DFT results

According to DFT-HSE06, fluorite calcium difluoride has a volume of 13.6 Å^3/atom. In experiments on CaF2 (Fm-3m), the volume is 13.59 Å³/atom (298 K, diffraction).
According to DFT-HSE06, wolframite indium orthotantalate in P2/c, monoclinic ((010) in-plane biaxial strain of -2%) has a theoretical E_g of 5.39 eV.